Formula	Space group	experimental value	Theory	Result
Y3Mg3CuAuZn	P-6, no. 174	-	r²SCAN	reflectance at a wavelength of 450 nm 55 %; reflectance at a wavelength of 550 nm 67 %; reflectance at a wavelength of 633 nm 67 %; reflectance at a wavelength of 650 nm 67 %
Ca8Pt2Zn	Cm, no. 8	-	r²SCAN	orbital-resolved DOS at EF for Ca 3d (eV⁻¹ per Ca atom) 0.56; orbital-resolved DOS at EF for Pt 5d (eV⁻¹ per Pt atom) 0.087; orbital-resolved DOS at EF for Zn 3d (eV⁻¹ per Zn atom) 0.004
BaIrCu2	R-3m, no. 166	-	r²SCAN	imaginary part of the interband dielectric function at 3 eV 9.4; imaginary part of the interband dielectric function at 5 eV 4.2
CoZr3S6	R-3, no. 148	-	r²SCAN	C11 152 GPa; C12 34.4 GPa; C13 32.8 GPa; C33 111 GPa; C44 34.3 GPa; C14 -0.5 GPa
Au5Si	Cm, no. 8	-	r²SCAN	cell volume per atom 17.6 A^3/atom
MgGaBi	Pnma	-	r2SCAN+rVV10	reflectance at a wavelength of 450 nm 60 %; reflectance at a wavelength of 550 nm 65 %; reflectance at a wavelength of 633 nm 67 %; reflectance at a wavelength of 650 nm 68 %
LaHfO2N	I212121	LaHfO2N (Pnma): band gap 3.35 eV	HSE	computed Eg^dir 3.92 eV; computed band gap with SOC 3.54 eV; computed direct band gap with SOC 3.91 eV
Li3Tm3ZrS8	R-3m, no. 166	-	r²SCAN	Zr–S nearest-neighbor distance 2.58 angstrom; Tm–S nearest-neighbor distance 2.68 angstrom; Li–S nearest-neighbor distance 2.69 angstrom
CoNi3Ge4	Pm, no. 6	-	r²SCAN	bulk modulus 157 GPa
Sr3Ca5Mn8O23	Pm, no. 6	-	r2SCAN+U	Bader volume averaged over Sr sites 15.0 Å³; Bader volume averaged over Ca sites 11.3 Å³; Bader volume averaged over Mn sites 7.2 Å³; Bader volume averaged over O sites 11.9 Å³
full-Heusler Co2MnSb	-	-	r²SCAN	imaginary part of the interband dielectric function at 3 eV 29; imaginary part of the interband dielectric function at 5 eV 5.7
Bi2InGaO6	P21/c, no. 14	-	r²SCAN	bulk modulus 161 GPa